Computed values

Task: estimate the HSEsol result for PbHg3Cd8S12 (lead mercury cadmium sulfide) in P1.
Answer: calculated E_gap 1.35 eV

In experiments on Ga2O3 (C2/m), the shear modulus is 88 GPa (β, single crystal) and the Young's modulus is 209.3 GPa (single crystal, resonant ultrasound spectroscopy).
Q: What does r2SCAN give for monoclinic Ga2O3?
A: The shear modulus μ is 80 GPa and the modulus of elasticity is 208 GPa.

Q: What does r2SCAN give for Sr4Sn4O11 (strontium tin oxide) in P1 (remark: no self-trapped carrier was found)?
A: The stabilisation energy of the self-trapped hole relative to the delocalised hole is 0.00 eV.

Q: What does r2SCAN+U give for sarcopside-type Ni3(PO4)2 in P21/c (remark: the magnetic order is undecided)?
A: The magnetic moment per atom is 0.15 μB/atom.